| Formula | Space group | System | Functional | Remark | Volume [Å³/atom] | observed |
|---|---|---|---|---|---|---|
| orthorhombic Cd4HgS4Te | Imm2, No. 44 | under biaxial strain of +1% in the (001) plane | GGA-PBEsol | - | 26.7 | - |
| tetragonal AlRuAs | P4/nmm, No. 129 | - | r2SCAN+SOC | - | 15.9 | - |
| orthorhombic Ag2GeS2Te | Imm2, No. 44 | - | LDA | - | 23.8 | - |
| tetragonal TiVC | I41md, No. 109 | - | SevenNet-l3i5 (machine-learned potential) | doubtful: it relaxed to a cell whose proportions differ from the given one's by over 8% | 12.2 | - |
| rhombohedral Lu2S3 | R-3, No. 148 | - | WC | - | 23.9 | - |
| monoclinic Ge2TeS2Se | Cm, No. 8 | - | r2SCAN+D3(BJ) | - | 30.1 | - |
| FeRhCoSi | F-43m | -1% uniaxial strain along [001] | GGA-PBEsol | - | 11.8 | - |
| CsNO3 | Pmmn | - | MACE-MPA-0 (machine-learned potential) | - | 19.9 | CsNO3 (P31): volume = 18.00 Å³/atom (diffraction) |
| rhombohedral ScTiP2 | R-3m, No. 166 | at a pressure of 20 GPa | MACE-MPA-0 (machine-learned potential) | - | 14.7 | - |
| tetragonal TaMoGa | I4mm, No. 107 | - | LDA | - | 15.5 | - |
| In4NP3 | P3m1 | - | HSE06 | - | 23.0 | - |
| Nb3Ta | Fm-3m | - | GGA-PBEsol | - | 17.6 | - |
| trigonal LiIrTe2 | P-3m1, No. 164 | - | LDA | - | 20.8 | - |
| β-TaNO | P21/c, No. 14 | - | optB88-vdW | - | 10.9 | volume = 10.76 Å³/atom (diffraction) |
| ZrMo2O8 | C2/m | - | HSE06+D3(BJ) | - | 14.9 | ZrMo2O8 (C2/c): volume = 13.00 Å³/atom (diffraction) |
| Ba2WO5 | Pnma | +3% uniaxial strain along [001] | r²SCAN | - | 15.6 | - |
| orthorhombic CsRb4I2Cl3 | Immm, No. 71 | - | HSE06 | - | 44.3 | - |
| orthorhombic BaZnO2 | Cmcm, No. 63 | under biaxial strain of +1% in the (010) plane | PET-OMAD-S+D3(BJ) (machine-learned potential) | - | 15.0 | unstrained BaZnO2 (P3121): volume = 16.84 Å³/atom (diffraction) |
| tetragonal CuIn4AlS8 | P-42m, No. 111 | - | PET-OMat-S (machine-learned potential) | - | 24.9 | - |
| monoclinic Fe4Pt4AlGa | P2/m, No. 10 | - | GGA-PBEsol | - | 13.4 | - |
| orthorhombic AgSbS | Pmn21, No. 31 | - | HSE06 | - | 23.3 | - |
| monoclinic Ga2Al2Te5S | Cm, No. 8 | - | LDA | doubtful: this method may have relaxed the cell to another structure than the given one | 26.7 | - |
| tetragonal Ti3Cu2Al | P4/mmm, No. 123 | - | LDA | - | 13.9 | - |
| orthorhombic W2Ta | Cmcm, No. 63 | - | HSE06 | - | 16.4 | - |